Simulation summary

When the (110) surface of RbCl (space group Pm-3m) (13.7 Å film) is calculated with LAK (remark: doubtful: it includes the strain energy of another functional's geometry), the surface energy σ is 0.26 J/m2.
When the Co$_5$Ru(100) surface (space group No. 12) (6.1 Å film) is calculated with r2SCAN meta-GGA, the electronic DOS in a window of about ±0.2 eV centered on the Fermi energy is 1.036 states/eV per atom, the spin polarization ratio near the Fermi energy is -49.25 % and the largest atomic spin magnetic moment is 1.990 μ_B.
When a free-standing 2D crystal of palladium(II) bromide (space group No. 166) (1 layer) is calculated with LDA (VWN), the theoretical band gap E$_g$ is 0.00 eV.
We ran DFT (PBE) on scandium tantalate (space group No. 4) and found that its CBM effective mass is 2.00 mₑ.
When the FeCo(010) surface (space group No. 65) (15.9 Å film) is calculated with EAM (force field), the surface energy σ is 1.77 J/m2.
We ran DFT-LDA on a free-standing 2D crystal of As$_2$Sb$_2$Se$_3$Te$_3$ (space group No. 8) (1 layer) and found that its E$_f$ is 0.07 eV atom⁻¹.
We ran DFT (PBE) on the Ti$_2$Sb(001) surface (space group No. 139) (7.4 Å film) and found that its surface energy σ is 0.94 J/m2.
We ran DFT (PBEsol) on the point defect Sn$_\text{Ge}^{0}$ in SnGeO$_4$ (space group No. 65) (24-atom cell, from the pure elements) and found that its formation enthalpy is 0.10 eV.
We ran PET-OMat-S (machine-learned potential) on the point defect Al$_\text{Co}$ in Ni$_2$CoS$_4$ (space group No. 70) (1 in 4) and found that its substitutional energy is -0.74 eV.
When the point defect Nb$_\text{Ta}$ in tantalum trialuminide (space group No. 65) (1 in 9) is calculated with DFT (PBEsol), the substitutional energy is -0.26 eV.
When the lutetium yttrium nickel antimonide LuY2Ni3Sb3 (space group P3m1, #156) is calculated with PET-OMat-S+D3(BJ) (machine-learned potential) (remark: without LO-TO splitting), the maximum zone-center phonon frequency (no LO-TO splitting) is 223 cm⁻¹.
We ran r2SCAN meta-GGA on the (010) surface of RuAs4 (space group P21/c) (7.6 Å film) and found that its E$_{vac}$ − E$_F$ is 4.83 eV.
We ran PET-OMat-S (machine-learned potential) on L12 TaCo3 (space group Pm-3m) and found that its E$_f$ is -0.24 eV atom⁻¹.
We ran DFT (PBEsol) on CaF2-type nickel disilicide and found that its lattice parameter along the a axis is 5.390 angstrom. Experimentally, it has a = 5.41 Å (C1 (CaF2 type)).
We ran PBE+D3(BJ) on SnSSe (space group No. 11) and found that its CBM effective mass is 0.30 mₑ.
We ran PET-OMat-S (machine-learned potential) on the point defect Sn$_\text{Si}^{0}$ in SnSiC$_2$ (space group No. 115) (32-atom cell, from the pure elements) and found that its formation enthalpy is 1.86 eV.
We ran PET-OMAD-S+D3(BJ) (machine-learned potential) on a free-standing 2D crystal of Sn$_3$PbO$_4$ (space group No. 25) (2 layers) and found that its cleaving energy is 0.88 J/m2.
When Ca$_4$SbAsSe (space group No. 156) is calculated with DFT (PBEsol), the maximum zone-centre vibrational frequency of the computational cell is 231.5 cm⁻¹.
When the point defect Co$_\text{Pd}$ in PdTi$_2$ZrSi$_4$ (space group No. 6) (1 in 4) is calculated with DFT (PBE), the electronic DOS in a window of about ±0.4 eV centered on the Fermi energy is 0.613 states/eV per atom.
We ran DFT (PBEsol) on the point defect Ti$_\text{Ta}^{0}$ in Al$_6$TaTi (space group No. 65) (32-atom cell, from the pure elements) and found that its formation enthalpy is -0.33 eV.
We ran revPBE+D3(BJ) on Te substituting for I in KI (space group Pm-3m) (1 in 16) and found that its net magnetic moment of the simulation cell (spin only) is 1 μ_B and its largest atomic spin magnetic moment is 0.691 μ_B.
We ran r2SCAN meta-GGA on a neutral H interstitial in Y2O3 (space group R-3c) (30-atom cell) and found that its net magnetic moment of the simulation cell (spin only) is 1 μ_B and its largest atomic spin magnetic moment is 0.188 μ_B.
When the AlGaN$_2$(11$\bar{2}$0) surface (space group No. 166) (5.9 Å film) is calculated with MACE-MPA-0 (machine-learned potential), the surface energy σ is 1.79 J/m2.
When the BiSb$_3$Se$_2$Te$_4$(010) surface (space group No. 8) (6.3 Å film) is calculated with r²SCAN+D4, the E$_{vac}$ − E$_{CBM}$ is 4.57 eV.
We ran MACE-MPA-0 (machine-learned potential) on a (100) slab of cassiterite (tin dioxide) (11.9 Å film) and found that its surface energy σ is 1.14 J/m2.
We ran DFT (PBEsol) on the (110) surface of TiTaNb2C4 (space group P4mm) (11.1 Å film) and found that its E$_{vac}$ − E$_F$ is 3.75 eV.
We ran DFT-LDA on a free-standing 2D crystal of α-germanium selenide (1 layer) and found that its E$_{vac}$ − E$_{CBM}$ is 3.56 eV. Measurements on GeSe (Pnma) find an electron affinity of 4.27 eV (ionisation energy less the band gap).
When TaZrC$_2$ (space group No. 166) is calculated with PET-OMat-S (machine-learned potential), the E$_f$ is -0.84 eV atom⁻¹.
We ran WC on the point defect Sn$_\text{In}$ in InCuPt$_2$ (space group No. 123) (25% Sn) and found that its electronic DOS in a window of about ±0.4 eV centered on the Fermi energy is 0.266 states/eV per atom.
When a (100) film of MgGeO3 (about 11 Å thick (on the ordered crystal's own axes)) is calculated with DFT (PBEsol), the E$_{vac}$ − E$_{CBM}$ is 4.59 eV.
We ran HSE06@PBE on rock-salt lead selenide (space group No. 225) and found that its theoretical minimum direct band gap is 0.686 eV. Experiment gives it a smallest direct gap of 0.29 eV (rocksalt, 300 K, direct).
We ran PBE+D3(BJ) on a sheet of W2SeTe3 (space group Pm) (1 layer) (remark: doubtful) and found that its E$_{vac}$ − E$_{CBM}$ is 4.38 eV.